## BiCdO₂Cl in #11
vdW-DF3-opt2 results
a: 6.089 Å
unit cell dimension b: 4.184 Å
unit-cell parameter c: 7.576 Å
∠(a, c): 100.62 degrees
experimental value: a = 7.588, b = 4.14, c = 6.059 Å (293 K, powder X-ray diffraction, on the paper's own axes)

## ferruccite (NaBF₄) in #63
SCAN results
a: 6.725 Å
unit cell dimension b: 6.020 Å
unit-cell parameter c: 6.719 Å
experimental value: a = 6.837, b = 6.262, c = 6.792 Å (diffraction, on the paper's own axes)

## beta-K2SO4-type Ba₂SiO₄
DFT (PBEsol) results
a: 7.459 Å
unit cell dimension b: 5.750 Å
unit-cell parameter c: 10.197 Å
experimental value: a = 7.507, b = 5.811, c = 10.22 Å (powder XRD, on the paper's own axes)

## Zn₃In₂S₆ in #156
PBE0 results
a: 3.893 Å
unit-cell parameter c: 18.203 Å
experimental value: a = 3.87, c = 18.9 Å (X-ray diffraction)

## L12 PdAu₃
r²SCAN+rVV10 results
a: 4.044 Å

## Zr₅Sn₃ in #193
r²SCAN0 results
a: 8.487 Å
unit-cell parameter c: 5.768 Å
experimental value: a = 8.461 Å (Mn5Si3 type)

## Sr₃Cu₂Sc₂O₅S₂ in #139
revPBE results
a: 4.118 Å
unit-cell parameter c: 26.525 Å
experimental value: a = 4.076, c = 25.985 Å (diffraction)

## 3C-SiC in F-43m
PBE0 results
a: 4.348 Å
experimental value: a = 4.35 Å (fcc)

## MgCu2 in Fd-3m
vdW-DF3-opt2 results
a: 6.998 Å
experimental value: a = 7.05 Å (cubic Laves, MgCu2 type)

## TlHgCl₃ in #62
AM05 results
remark: it relaxed far from the starting structure
a: 10.037 Å
unit cell dimension b: 4.489 Å
unit-cell parameter c: 14.434 Å
experimental value: a = 9.16, b = 4.355, c = 14.04 Å (powder X-ray diffraction, on the paper's own axes)

## CuSiO3·H2O in R-3
r²SCAN+rVV10 results
a: 14.528 Å
unit-cell parameter c: 7.730 Å
experimental value: a = 14.61, c = 7.8 Å (dioptase (phenacite type), 298 K, X-ray diffraction)

## LaSbS₂Br₂ in #14
DFT (PBEsol) results
a: 8.713 Å
unit cell dimension b: 9.164 Å
unit-cell parameter c: 16.928 Å
∠(a, c): 104.43 degrees

## B1 YbTe
r²SCANh results
a: 6.335 Å
experimental value: a = 6.34 Å (NaCl type)

## cubic AlP
DFT (LDA) results
a: 5.434 Å
experimental value: a = 5.46 Å (cubic)

## Ba₆SbB₃S₁₂ in #14
DFT (r2SCAN) results
a: 12.987 Å
unit cell dimension b: 21.230 Å
unit-cell parameter c: 8.500 Å
∠(a, c): 101.90 degrees

## Ga₄SnS₇ in #7
BEEF-vdW results
a: 7.422 Å
unit cell dimension b: 6.522 Å
unit-cell parameter c: 12.736 Å
∠(a, c): 105.90 degrees
experimental value: a = 7.269, b = 6.361, c = 12.408 Å (293 K, X-ray diffraction, on the paper's own axes)

## Mg4Nb2O9 in P-3c1
RPBE results
a: 5.254 Å
unit-cell parameter c: 14.290 Å
experimental value: a = 5.161, c = 14.028 Å (diffraction)

## pyrite-type NiSe2 in Pa-3
revPBE+D3 results
remark: D3 may have made this false
a: 5.820 Å
experimental value: a = 5.96 Å (pyrite)

## NbI₅ in #2
DFT (r2SCAN) results
a: 7.260 Å
unit cell dimension b: 7.856 Å
unit-cell parameter c: 10.586 Å
unit cell angle ∠(b, c): 109.25 degrees
∠(a, c): 91.04 degrees
γ: 116.15 degrees
experimental value: a = 7.591, b = 10.322, c = 6.977 Å (X-ray diffraction, on the paper's own axes)

## HfAu₂ in #139
rev-vdW-DF2 results
a: 3.549 Å
unit-cell parameter c: 8.725 Å
experimental value: a = 3.527, c = 8.663 Å (MoSi2 type)

## rock-salt NdN
MS2 results
a: 5.118 Å
experimental value: a = 5.14 Å (NaCl type, structure type probable)

## LaTi2Al20 in Fd-3m
vdW-DF-cx results
a: 14.692 Å
experimental value: a = 14.771 Å (298 K, diffraction)

## WOCl₄ in #79
r²SCAN+D4 results
a: 8.541 Å
unit-cell parameter c: 3.916 Å
experimental value: a = 8.463, c = 3.989 Å (tetragonal, X-ray powder diffraction)

## C14 HfMn₂ in #194
DFT (PBE) results
a: 4.894 Å
unit-cell parameter c: 8.153 Å
experimental value: a = 4.995, c = 8.213 Å (MgZn2 type, X-ray powder diffraction)

## D024 ZrPd3 in P63/mmc
r²SCAN+D4 results
a: 5.630 Å
unit-cell parameter c: 9.261 Å
experimental value: a = 5.61 Å (hP16)

## Ca₂Ge in #62
LAK results
a: 7.667 Å
unit cell dimension b: 4.858 Å
unit-cell parameter c: 9.053 Å
experimental value: a = 7.734, b = 4.834, c = 9.069 Å (diffraction, on the paper's own axes)

## CsLu₇S₁₁ in #64
vdW-DF2 results
a: 15.587 Å
unit cell dimension b: 13.670 Å
unit-cell parameter c: 19.188 Å
experimental value: a = 15.228, b = 13.357, c = 18.777 Å (293 K, diffraction, on the paper's own axes)

## hcp Dy in #194
revPBE+D3 results
a: 3.543 Å
unit-cell parameter c: 5.538 Å
experimental value: a = 3.58, c = 5.66 Å (hcp, 298 K)

## Mg₂Si in #225
BEEF-vdW results
a: 6.367 Å
experimental value: a = 6.39 Å (β, cubic, precipitate phase in Al-Mg-Si alloys)

## Cs₂CO₃ in #14
B3LYP results
remark: it relaxed far from the starting structure
a: 6.282 Å
unit cell dimension b: 10.654 Å
unit-cell parameter c: 8.302 Å
∠(a, c): 92.46 degrees

## BaZnP2O7 in P-1
r²SCAN+D4 results
a: 5.298 Å
unit cell dimension b: 7.281 Å
unit-cell parameter c: 7.568 Å
unit cell angle ∠(b, c): 102.51 degrees
∠(a, c): 92.29 degrees
γ: 94.13 degrees

## chalcopyrite AgGaS₂
optB86b-vdW results
a: 5.750 Å
unit-cell parameter c: 10.445 Å
experimental value: a = 5.763, c = 10.313 Å (single crystal, 298 K, X-ray diffraction)